Simulation summary

CaO2, (001) film, about 14 Å thick / HISS / theoretical Eg^dir: 4.943 eV
BaHfSe3 in Cmcm / HISS+SOC / theoretical Eg^dir: 1.387 eV / directional harmonic mean hole mass ⟨1/mh*⟩⁻¹: 0.678 m0
(010)-oriented BaPdCl4 surface in Pbcn, film thickness 18.6 Å / hybrid DFT (HSE06) / theoretical Eg^dir: 3.163 eV
Tl5BiTe4, film, in (110) orientation,, ca. 9 Å thick, in the ordered crystal's own setting, outermost Tl sites occupied by In / DFT (r2SCAN) / theoretical Eg^dir: 1.015 eV
CaAg2TeSe4 in Imma, (110) surface, 8.5 Å film / r2SCAN+rVV10 / theoretical Eg^dir: 0.334 eV
(10-10)-oriented Rb2LiRhBr6 surface in P-3m1, film thickness 12.6 Å / HSE12s+SOC / theoretical Eg^dir: 3.339 eV
SrLaAsS in R3m, (11-20) surface, 6.5 Å film / N12-SX / theoretical Eg^dir: 1.001 eV
(001)-oriented ordered LiTe0.5S1.5 surface in P2_1/c, film thickness 7.7 Å / N12-SX / theoretical Eg^dir: 1.931 eV [experimental value: bulk LiTe0.5S1.5 (P21/c): band gap 1.95 eV (powder, diffuse reflectance)]
ZnAlAsS in R3m / r2SCAN+rVV10 / theoretical Eg^dir: 1.726 eV
CdSe in Pmmn / hybrid DFT (HSE06) / theoretical Eg^dir: 1.552 eV [experimental value: CdSe (α, P63mc): band gap 1.74 eV (298 K)]
(100)-oriented B5P2AsSb2 surface in C2, film thickness 15.3 Å / SG4 / theoretical Eg^dir: 0.564 eV
(101)-oriented RaAgPoF surface in P4/nmm, film thickness 8.4 Å / DFT (PBEsol) / theoretical Eg^dir: 0.342 eV